{"formula": "tetragonal Zn₅OS₄", "sg": "I-4", "xc": "DD-RSH-CAM with spin-orbit coupling", "calculated energy gap [eV]": 3.6}
{"formula": "monoclinic Be₁₂SiB₆", "sg": "Cm", "xc": "PBEsol", "calculated energy gap [eV]": 0.0}
{"formula": "monoclinic Na₃YBr₆ (sodium yttrium bromide)", "sg": "P2₁/c", "xc": "DD-r2SCANH with spin-orbit coupling", "calculated energy gap [eV]": 7.0}
{"formula": "HfSnO4", "sg": "P-421m", "xc": "HSE06", "calculated energy gap [eV]": 4.4}
{"formula": "tetragonal sodium platinum hydride (Na₂PtH₄)", "sg": "I4/mmm", "xc": "PBE0", "calculated energy gap [eV]": 3.9}
{"formula": "orthorhombic calcium palladium phosphide (Ca₃PdP₂)", "sg": "Pnma", "xc": "HSE06", "calculated energy gap [eV]": 0.7}
{"formula": "monoclinic ordered Sr₄BeGe₀.₅Si₂.₅B₂O₁₄", "sg": "P2", "xc": "HSE06", "calculated energy gap [eV]": 6.5}
{"formula": "HgGe22P6H6", "sg": "R-3", "xc": "r²SCAN", "calculated energy gap [eV]": 1.5}
{"formula": "Li2Zn2InGaP4", "sg": "P3m1", "xc": "HSE06", "calculated energy gap [eV]": 1.3}
{"formula": "orthorhombic Cu₃TaSe₂S₂", "sg": "Cmm2", "xc": "HSE06", "calculated energy gap [eV]": 2.6}
{"formula": "rhombohedral sodium lanthanum antimonide (Na₆LaSb₃)", "sg": "R-3m", "xc": "HSE06", "calculated energy gap [eV]": 0.6}
{"formula": "trigonal MgAl₃ intermetallic", "sg": "P3m1", "xc": "r²SCAN", "calculated energy gap [eV]": 0.0}
{"formula": "rhombohedral MgSi₈C₈", "sg": "R-3m", "xc": "r²SCAN", "calculated energy gap [eV]": 2.1}
{"formula": "orthorhombic Li₂O (lithium oxide)", "sg": "Pnma", "xc": "HSE06", "calculated energy gap [eV]": 7.5, "measured": "Li2O (Fm-3m): band gap = 8.0 eV"}
{"formula": "tetragonal ordered CuGa₀.₅Al₀.₅Se₂", "sg": "I-4", "xc": "r²SCAN", "calculated energy gap [eV]": 1.0, "measured": "CuGa0.5Al0.5Se2 (alloy): band gap = 2.21 eV (single crystal, 10 K, from A exciton series, wavelength-modulated reflectivity)"}
{"formula": "monoclinic strontium bismuth oxide (SrBi₂O₄)", "sg": "C2/m", "xc": "HSE06", "calculated energy gap [eV]": 4.0}
{"formula": "orthorhombic platinum hafnium oxide (PtHfO₄)", "sg": "Cmmm", "xc": "DD-RSH-CAM with spin-orbit coupling", "calculated energy gap [eV]": 3.1}
{"formula": "orthorhombic iron gallium nitride (FeGa₂N₃)", "sg": "Pmn2₁", "xc": "r²SCAN", "calculated energy gap [eV]": 1.2}
{"formula": "monoclinic rubidium aluminum oxide (Rb₅AlO₄)", "sg": "P2₁/c", "xc": "HSE06", "calculated energy gap [eV]": 2.9}
{"formula": "monoclinic In₅Sn₂Bi₅ intermetallic", "sg": "C2/m", "xc": "r2SCAN+rVV10", "calculated energy gap [eV]": 0.0}
{"formula": "trigonal PbCO₃ (lead carbonate)", "sg": "P3₂21", "xc": "HSE06", "calculated energy gap [eV]": 4.9, "measured": "PbCO3 (Pnma): band gap = 4.4 eV"}
{"formula": "rhombohedral Si₂OS₃", "sg": "R-3", "xc": "r2SCAN+rVV10", "calculated energy gap [eV]": 4.0}
{"formula": "MgSiO3 post-perovskite", "sg": "Cmcm", "xc": "DD-RSH-CAM", "calculated energy gap [eV]": 8.9, "measured": "MgSiO3 (enstatite, Pbca): band gap = 8.8 eV (300 K, normal-incidence specular reflectance)"}
{"formula": "SbAs3O6", "sg": "P21", "xc": "HSE06", "calculated energy gap [eV]": 5.0}
{"formula": "rhombohedral ordered Na₂.₇₅Li₀.₂₅AlF₆", "sg": "R-3", "xc": "r²SCAN", "calculated energy gap [eV]": 7.8}
{"formula": "tetragonal copper tungsten oxide (Cu₄WO₅)", "sg": "I-4", "xc": "r2SCAN+rVV10", "calculated energy gap [eV]": 0.6}
{"formula": "tetragonal CoCu₂Al₇ intermetallic", "sg": "I4/mmm", "xc": "r²SCAN", "calculated energy gap [eV]": 0.0}
{"formula": "TlNbI6", "sg": "R3", "xc": "G0W0 with spin-orbit coupling", "calculated energy gap [eV]": 1.2}
{"formula": "tetragonal TlInSe₂ (thallium indium diselenide)", "sg": "I4/mcm", "xc": "HSE06+D3", "calculated energy gap [eV]": 0.9, "measured": "band gap = 1.18 eV (300 K, optical absorption edge)"}
{"formula": "cubic BaAgTiTaO₆", "sg": "F-43m", "xc": "HSE06", "calculated energy gap [eV]": 3.1}
{"formula": "orthorhombic MoO₂F₂ (molybdenum difluoride dioxide)", "sg": "Fmm2", "xc": "HSE06", "calculated energy gap [eV]": 4.4}
{"formula": "trigonal NaLuF₄ (sodium lutetium fluoride)", "sg": "P-3", "xc": "HSE06", "calculated energy gap [eV]": 9.3}